Computed values

## HgZn₂SeTe₂ [P3m1]
PET-OMat-S (machine-learned potential) results
shear modulus (VRH average): 9.98 GPa
polycrystalline Young's modulus (Hill): 27.67 GPa
elastic constant C11: 62.56 GPa
elastic constant C12: 28.92 GPa
elastic constant C13: 27.33 GPa
elastic constant C33: 73.81 GPa

## RuCo₂ [P3̄m1]
PBEsol results
remark: not the ground state
magnetization M: 0.86 μB/atom

## filled skutterudite LaFe₄P₁₂, biaxially strained by +0.75% in the (001) plane
LDA results
strain energy per atom: 1.961 meV per atom
average in-plane stress (tensile positive): 3.000 GPa

## TaVO₅ [Pm], at p = 6 GPa
LDA results
directionally averaged hole effective mass (harmonic mean): 1.705 m0

## GeSSe [P63mc]
PET-OMat-S+D3(BJ) (machine-learned potential) results
shear modulus (VRH average): 20.94 GPa
polycrystalline Young's modulus (Hill): 53.17 GPa
elastic constant C11: 113.0 GPa
elastic constant C12: 43.43 GPa
elastic constant C13: 15.41 GPa
elastic constant C33: 36.68 GPa

## Nb₂CAs MAX phase [P6₃/mmc], biaxially strained by +1.5% in the (0001) plane
r2SCAN results
average volume per atom: 14.6 A^3/atom

## HfTi₂NbSi₈ [Amm2], biaxially strained by +4.5% in the (001) plane
WC results
DOS within ~0.4 eV of EF: 0.375 states/eV per atom

## NbWTe₄, freestanding sheet, isotropic in-plane strain of -1.5%
BLYP results
DOS within ~0.2 eV of EF: 0.653 states/eV per atom

## ordered WSe₀.₅Te₁.₅, freestanding sheet
PBE results
remark: doubtful
ionization energy: 4.63 eV

## ordered ZnS₀.₅Se₀.₅ [Cm], +1.8% [001]/[010] shear strain
Stillinger-Weber (force field) results
strain energy per atom: 0.848 meV per atom
shear stress component: 0.699 GPa

## Hf₃NbO₈ [I4̄2m], -1.5% [001] uniaxial strain, lateral dimensions fixed
PBE results
strain energy per atom: 2.524 meV per atom
uniaxial stress (tension positive): -4.377 GPa

## ordered Sc₀.₅In₀.₅N [P4/mmm], at p = 3 GPa
GW (G0W0@PBEsol) results
calculated direct band gap: 1.399 eV

## ordered Hf₀.₅Zr₀.₅ [P3̄m1], in the ZrTi lattice
PBEsol results
DOS within ~0.2 eV of EF: 0.878 states/eV per atom
Fermi velocity averaged over the Fermi surface: 3.498 10⁵ m/s

## BCT-ZnO, biaxially strained by +0.5% in the (001) plane
revPBE results
calculated direct band gap: 0.833 eV
lab value: unstrained ZnO (wurtzite, P63mc): band gap = 3.37 eV (bulk)

## TiFeO₄ [C222], +1.5% [110] uniaxial strain, lateral dimensions fixed
PBEsol results
DOS within ~0.4 eV of EF: 0.409 states/eV per atom
maximum site-projected spin moment: 2.169 μ_B
strain energy per atom: 1.598 meV per atom
uniaxial stress (tension positive): 3.829 GPa

## Pb₂FeBiO₆ [P4/mmm], in the Pb₂FeNbO₆ lattice
PBEsol results
mean distance to the closest neighbouring atom: 2.063 angstrom
average distance from the Bi site to its 6 nearest neighbors: 2.026 angstrom

## Y₂ScInN₄ [R3m], at p = 4 GPa
PBEsol results
calculated direct band gap: 1.400 eV

## Sr₂CuO₃ [Immm]
r2SCAN results
distance from Cu to its farthest first-shell neighbor: 1.966 angstrom

## rhombohedral BaTiO₃ [R3m], biaxially strained by +0.8% in the (101̄0) plane
CHGNet 0.3.0+D3(BJ) (machine-learned potential) results
remark: without LO-TO splitting
highest Γ-point phonon frequency: 503 cm⁻¹
lab value: unstrained BaTiO3 (R3m): highest zone-centre phonon = 522 cm⁻¹ (single crystal, Raman scattering)

## MgSO₄ [Cmcm], biaxially strained by -1.5% in the (001) plane
PBEsol results
electron effective mass: 0.50 m0

## YScInN3 [I4mm], +2% biaxial strain in the (100) plane, other dimensions held
rev-vdW-DF2 results
directionally averaged hole effective mass (harmonic mean): 0.370 m0

## W₂MoSi₆ [C2/m]
r2SCAN results
average volume per atom: 13.4 A^3/atom

## MoFe₂B₄ [Immm], uniaxially strained by -0.75% along [001]
LDA (VWN) results
magnetization M: 0.18 μB/atom

## BaMgMnSn₂ [P4/nmm]
PBE results
magnetization M: 0.00 μB/atom

## rock-salt TlBr [Fm3̄m], uniaxially strained by -1.2% along [001]
MS2 results
calculated bandgap: 2.03 eV
lab value: unstrained TlBr (Pm-3m): band gap = 2.68 eV

## Co₆PtNi [P6̄m2], uniaxially strained by -1.6% along [0001]
PBEsol results
DOS within ~0.2 eV of EF: 0.693 states/eV per atom
spin polarization around the Fermi energy: -51.72 %
maximum site-projected spin moment: 1.680 μ_B
strain energy per atom: 3.588 meV per atom
uniaxial stress (tension positive): -6.341 GPa

## antifluorite Rb₂Se [Fm3̄m], biaxially strained by +1.6% in the (110) plane
PBE0@PBE results
calculated bandgap: 3.26 eV

## SnWO₅ [Pm]
r2SCAN results
remark: doubtful: it includes the strain energy of another functional's geometry
ΔHf: -1.95 eV/atom

## ordered Ge₀.₈₇₅Sn₀.₁₂₅ [P3m1]
GFN1-xTB (tight binding) results
shear modulus (VRH average): 25.81 GPa
polycrystalline Young's modulus (Hill): 68.61 GPa
elastic constant C11: 99.52 GPa
elastic constant C12: 52.46 GPa
elastic constant C13: 44.55 GPa
elastic constant C33: 121.5 GPa

## La₂BiF₂Cl [P4mm]
PET-MAD-S 1.6 (machine-learned potential) results
remark: doubtful: the cell is unstable against strain in DFT
shear modulus (VRH average): 15.14 GPa
polycrystalline Young's modulus (Hill): 42.38 GPa
elastic constant C11: 107.5 GPa
elastic constant C12: 43.75 GPa
elastic constant C13: 62.42 GPa
elastic constant C33: 83.96 GPa

## Al₂Ga₂P₂AsSb [Cm], biaxially strained by -0.5% in the (100) plane
HSE06@PBE results
calculated bandgap: 1.27 eV

## Nb₄Pd₃P₈ [P4̄m2], at p = 6 GPa
PBE results
relative volume change: -3.415 %